DFT results

Q: What does HISS give for GdCoPb$_5$ (#123) ((001)-plane biaxial strain: +1%)?
A: The total magnetic moment per atom is 1.28 μB/atom.

Task: estimate the DFT (r2SCAN) result for Fe$_3$Ir$_5$CoNi (#6) (remark: doubtful: the cells may be in different spin or electronic states, so their differences needn't come from the stated change).
Answer: total magnetic moment per atom 1.05 μB/atom

Task: estimate the HSE03 result for V$_4$CuTe$_8$ (#216).
Answer: total magnetic moment per atom 0.54 μB/atom

Q: What does SOGGA give for TaCo (#221) (remark: not the ground state)?
A: The total magnetic moment per atom is 0.81 μB/atom.

Q: What does SOGGA give for MnFe6Ge6 (Immm)?
A: The total magnetic moment per atom is 1.12 μB/atom.

Q: What does DFT (LDA) give for URuGa5 (P4/mmm) (remark: not the ground state)?
A: The total magnetic moment per atom is 0.12 μB/atom.

Q: What does PBE+U give for Gd$_4$Ru$_7$Ge$_6$ (#229)?
A: The total magnetic moment per atom is 1.63 μB/atom.

Task: estimate the hybrid DFT (HSE06) result for Sc$_3$Ag$_3$VSe$_8$ (#166).
Answer: total magnetic moment per atom 0.12 μB/atom

Task: estimate the LDA+U result for Pb$_2$FeTaO$_6$ (#123) ((110)-plane biaxial strain: -2.4%) (remark: not the ground state).
Answer: total magnetic moment per atom 0.50 μB/atom

Task: estimate the DFT (LDA) result for CrWB$_4$ (#191).
Answer: total magnetic moment per atom 0.15 μB/atom

Task: estimate the PBEsol+D4 result for CeP5 (P21/m).
Answer: total magnetic moment per atom 0.00 μB/atom

Task: estimate the rMS-RPBEl result for HfMnCoRh (#216) (+1% [001] uniaxial strain).
Answer: total magnetic moment per atom 1.29 μB/atom

When Fe2O3 (α (hematite), R-3c) at ambient pressure is measured, the saturation moment per atom is 0.002 μB (in a saturating field, along perpendicular to [111], weak ferromagnetic moment of canted antiferromagnet).
Task: estimate the HLE17 result for alpha-Fe2O3 (R-3c) (at 5 GPa) (remark: doubtful: the result may owe much to the strain of another method's geometry).
Answer: total magnetic moment per atom 1.97 μB/atom

Task: estimate the hybrid DFT (HSE06) result for Rh$_6$NiCu (#12).
Answer: total magnetic moment per atom 0.30 μB/atom

Q: What does r2SCAN-L give for Cr$_3$GaC$_2$ (#194) (+1% [11$\bar{2}$0] uniaxial strain)?
A: The total magnetic moment per atom is 0.60 μB/atom.

Task: estimate the MS-PBEl result for D03 Mn$_3$Si (biaxially strained by +1% in the (001) plane, cell otherwise fixed).
Answer: total magnetic moment per atom 0.75 μB/atom

Measurements on Fe0.5Ni0.5 (alloy, Fm-3m) find a saturation moment per atom of 1.69 μB (experimental value quoted from Swartzendruber et al.).
Task: estimate the PBEsol+SOC result for L10 FeNi (P4/mmm).
Answer: total magnetic moment per atom 1.57 μB/atom

Q: What does DFT (PBEsol) give for tetragonal SmFe₂C₂ (I4/mmm, tetragonal)?
A: The total magnetic moment per atom is 1.06 μB/atom.

Task: estimate the hybrid DFT (HSE06) result for Mn$_2$GeCl$_6$ (#12) (lattice fixed to that of Mn$_2$GeBr$_6$).
Answer: total magnetic moment per atom 1.11 μB/atom

Q: What does DFT (r2SCAN) give for V$_3$MnIr$_4$ (#65) (remark: doubtful)?
A: The total magnetic moment per atom is 0.06 μB/atom.

Q: What does DFT (LDA) give for Nb2Cr3Fe (R-3m)?
A: The total magnetic moment per atom is 0.00 μB/atom.

Q: What does v2-sregTM give for MnB$_4$ (#71)?
A: The total magnetic moment per atom is 0.12 μB/atom.

Q: What does BEEF-vdW give for hexagonal MnFeGe (+3% [1$\bar{1}$00] uniaxial strain)?
A: The total magnetic moment per atom is 1.51 μB/atom.

Q: What does DFT (PBEsol) give for TiCo$_2$Ni (#119)?
A: The total magnetic moment per atom is 0.51 μB/atom.

Q: What does hybrid DFT (HSE06) give for NbCo$_4$Pt (#216)?
A: The total magnetic moment per atom is 1.18 μB/atom.

Task: estimate the MN15-L result for Ti$_2$TaFe (#139) (remark: doubtful).
Answer: total magnetic moment per atom 0.08 μB/atom

Q: What does DFT (PBEsol) give for Hf$_2$FeIn (#123)?
A: The total magnetic moment per atom is 0.00 μB/atom.

Q: What does mBEEF give for BaMn2F6 (P-31m) (spins parallel)?
A: The total magnetic moment per atom is 1.11 μB/atom.

In the lab, Fe0.75Rh0.25 (alloy) shows a saturation moment per atom of 2.39 μB (0 K).
Q: What does PBEsol+SOC give for Fe$_3$Rh (#225)?
A: The total magnetic moment per atom is 2.27 μB/atom.

Q: What does DFT (r2SCAN) give for MgMnIrPt (#216) (remark: not the ground state)?
A: The total magnetic moment per atom is 1.11 μB/atom.

Q: What does PBEsol+SOC give for Ti2Ir2Co2ZnAl (P-4m2)?
A: The total magnetic moment per atom is 0.13 μB/atom.

Task: estimate the DFT (r2SCAN) result for Sc4TiMnPt6 (P-3m1).
Answer: total magnetic moment per atom 0.32 μB/atom